In experiments on PbSnO3 (Fd-3m), the band gap is 2.8 eV (powder, UV-vis diffuse reflectance).
Q: What does GGA-PBEsol give for PbSnO3 (Amm2)?
A: The computed band gap is 0.81 eV.

Experimentally, K (Im-3m) has a C44 of 1.88 GPa (cubic, single crystal, 295 K) and a Poisson's ratio of 0.35 (bcc).
Q: What does GGA-PBEsol give for body-centered cubic K?
A: The C44 is 2.89 GPa and the ν (Hill average) is 0.345.

Q: What does r²SCAN give for Lu5Sn3 (P63/mcm)?
A: The Voigt–Reuss–Hill shear modulus is 52.20 GPa, the VRH-averaged elastic modulus E is 126.5 GPa, the C11 is 159.3 GPa, the C12 is 50.99 GPa, the C13 is 30.10 GPa and the C33 is 125.0 GPa.

Q: What does GGA-PBEsol give for Rb2AgInF6 (Fm-3m) (remark: without LO-TO splitting)?
A: The highest optical phonon frequency at Γ is 491 cm⁻¹.

Task: estimate the LDA result for CuCd4As3 (P-6m2) (P = 2 GPa).
Answer: density of states within about 0.2 eV of the Fermi energy 0.338 states/eV per atom

Task: estimate the GGA-PBEsol result for CdAg2Sn (Fm-3m).
Answer: frequency of the lowest Γ-point optical mode (negative values denote imaginary frequencies) 73.27 cm⁻¹

Task: estimate the r2SCAN+D3(BJ) result for MoSeTe (P-6m2) (-4.5% biaxial strain parallel to (0001), zero out-of-plane strain) (remark: without LO-TO splitting).
Answer: highest optical phonon frequency at Γ 359 cm⁻¹

Q: What does PET-OMAD-S (machine-learned potential) give for SnBi2Te4 (Cmme)?
A: The mean atomic volume is 33.9 Å³/atom.

Task: estimate the rev-vdW-DF2 result for Ga2PBr (R3m).
Answer: crystallographic density D_x 3.909 g/cm³, average nearest-neighbor distance ⟨d_NN⟩ 2.520 Å, lattice constant a 3.904 Å, c 24.17 Å and ⟨d_NN⟩ (Br site, 3-fold coordination) 2.745 Å

When Co (Im-3m) is measured, a = 2.827 Å (bcc). When Co (α) is measured, the density is 8.9 g/cm³ (293 K).
Q: What does GGA-PBEsol give for bcc Co?
A: The crystallographic density D_x is 9.185 g/cm³, the average nearest-neighbor distance ⟨d_NN⟩ is 2.401 Å, the lattice constant a is 2.772 Å and the ⟨d_NN⟩ (Co site, 8-fold coordination) is 2.401 Å.

Task: estimate the GGA-PBEsol result for K3TaNb2O9 (P4mm) (under uniaxial strain of +1% in the [110] direction).
Answer: mean atomic volume 12.8 Å³/atom

Task: estimate the GGA-PBEsol result for Mg2CdZnO4 (C2/m) (-1% biaxial strain in the (100) plane).
Answer: energy relative to the unstrained structure 1.966 meV/atom and average in-plane stress (tensile positive) -3.046 GPa

Measurements on GeTe (R3m) find a highest zone-centre phonon of 127 cm⁻¹ (rhombohedral ferroelectric, Raman scattering).
Task: estimate the GGA-PBEsol result for alpha-GeTe (remark: without LO-TO splitting).
Answer: highest optical phonon frequency at Γ 114 cm⁻¹

Q: What does r²SCAN give for Li4Ti2SnSiO10 (P-4m2)?
A: The m_e* is 2.12 m_e.

Q: What does rev-vdW-DF2 give for CsGaO2 (P4/mmm) (on the lattice of TlGaO2)?
A: The density of states within about 0.2 eV of the Fermi energy is 0.219 states/eV per atom and the avg. Fermi velocity v_F is 2.911 10⁵ m/s.

Task: estimate the GGA-PBEsol result for a nanosheet of TiS2.
Answer: computed band gap 0.00 eV

When CaF2 (Fm-3m) is measured, the band gap is 12.0 eV (approximate value).
Task: estimate the MS2 result for PbCl2-type CaF2.
Answer: computed band gap 7.70 eV

Q: What does LDA give for TiCu (P4/nmm) (-4.5% equibiaxial strain in (001))?
A: The frequency of the lowest Γ-point optical mode (negative values denote imaginary frequencies) is 198.4 cm⁻¹.

Q: What does PET-OMat-S (machine-learned potential) give for Cs3KAg2Bi2 (Pm)?
A: The formation energy from the elements is -0.32 eV per atom.

Task: estimate the optB88-vdW result for TiHfCN (P4/mmm).
Answer: mean atomic volume 11.1 Å³/atom

Q: What does GGA-PBE give for ZrSnO4 (P-4m2)?
A: The crystallographic density D_x is 6.412 g/cm³, the average nearest-neighbor distance ⟨d_NN⟩ is 2.058 Å, the lattice constant a is 3.612 Å, the c is 5.437 Å and the ⟨d_NN⟩ (Zr site, 4-fold coordination) is 2.053 Å.

Q: What does GGA-PBEsol give for Li7Mg (P-6m2) (+1.6% biaxial strain in the (0001) plane) (remark: doubtful: the k-mesh, or the interpolation on it, may be too coarse)?
A: The c is 4.990 Å, the crystallographic density D_x is 0.735 g/cm³, the average nearest-neighbor distance ⟨d_NN⟩ is 3.065 Å, the minimum distance from Li to its nearest neighbors is 3.064 Å, the maximum distance from Li to its first-shell neighbors is 3.106 Å and the strain component in the direction normal to (0001) is -0.822 %.

Q: What does GGA-PBE give for CsInSeTe (Fmmm)?
A: The formation energy from the elements is -0.82 eV per atom.

Task: estimate the GGA-PBEsol result for Rb2CaHfSe4 (C2/m) (under uniaxial strain of +2.4% in the [100] direction).
Answer: mean atomic volume 28.7 Å³/atom